SevenNet-0 (machine-learned potential) run on rock-salt RbF (Fm-3m) finished: mean atomic volume = 23.5 Å3/atom [experimental value: volume = 22.43 Å³/atom (diffraction)]
DFT-PBEsol run on hexagonal YH3O3 (P6_3/m) finished: mean atomic volume = 8.4 Å3/atom [experimental value: volume = 8.59 Å³/atom (diffraction)]
MACE-MPA-0+D3(BJ) (machine-learned potential) run on NbOBrI (C2) finished: mean atomic volume = 26.2 Å3/atom
DFT (LDA) run on CdI2-type GeI2 (P-3m1) finished: mean atomic volume = 33.0 Å3/atom [experimental value: GeI2 (P-6m2): volume = 32.94 Å³/atom (diffraction)]
DFT-PBEsol run on baddeleyite-type TiO2 (P21/c) finished: mean atomic volume = 9.6 Å3/atom [experimental value: volume = 8.68 Å³/atom (diffraction)]
MACE-MPA-0 (machine-learned potential) run on baddeleyite (ZrO2) finished: mean atomic volume = 12.3 Å3/atom [experimental value: volume = 11.73 Å³/atom (298 K, diffraction)]
DFT (LDA) run on S (Pm-3m) finished: mean atomic volume = 16.1 Å3/atom [experimental value: S (Fddd): volume = 25.76 Å³/atom (298 K, diffraction)]
DFT-r2SCAN run on Ti2ZrN3 (P-3m1) finished: mean atomic volume = 10.3 Å3/atom
SevenNet-l3i5 (machine-learned potential) run on galena (PbS) (Fm-3m) finished: mean atomic volume = 27.1 Å3/atom [experimental value: volume = 26.06 Å³/atom (250 K, diffraction)]
PET-OMat-S (machine-learned potential) run on CrB-type NiB finished: mean atomic volume = 8.0 Å3/atom [experimental value: volume = 8.02 Å³/atom (diffraction)]
r2SCAN+D4 run on In2SeS (R3m) finished: mean atomic volume = 28.2 Å3/atom
vdW-DF run on Cd6Te5Se (Cm) finished: mean atomic volume = 37.8 Å3/atom
DFT-r2SCAN run on KSbS2 (C2/c) finished: mean atomic volume = 29.8 Å3/atom
DFT-PBE run on AlIn3O6 (R3) finished: mean atomic volume = 12.0 Å3/atom
SevenNet-0 (machine-learned potential) run on ZnMgGe2O6 (Cm) finished: mean atomic volume = 11.4 Å3/atom
optB88-vdW run on Ta3Nb3W2 (Pmmm) finished: mean atomic volume = 17.5 Å3/atom
DFT-PBE run on Ge5C3 (P-43m) finished: mean atomic volume = 14.9 Å3/atom
SevenNet-l3i5 (machine-learned potential) run on In3PAs2 (P3m1) finished: mean atomic volume = 28.6 Å3/atom
DFT-PBEsol run on NiRhAs (P4/nmm) finished: mean atomic volume = 12.9 Å3/atom [experimental value: volume = 12.93 Å³/atom (diffraction)]
Stillinger-Weber (force field) run on CdTe finished: mean atomic volume = 34.4 Å3/atom [experimental value: volume = 34.01 Å³/atom (diffraction)]
MACE-MPA-0 (machine-learned potential) run on Al6ThLu (P-6m2) finished: mean atomic volume = 20.3 Å3/atom
DFT-PBEsol run on PdNi2 (P-3m1) finished: mean atomic volume = 12.0 Å3/atom
DFT-PBE run on Zr2SiGe (P2_1/m) finished: mean atomic volume = 18.3 Å3/atom
DFT (LDA) run on CdMgF4 (P4/mmm) finished: mean atomic volume = 11.2 Å3/atom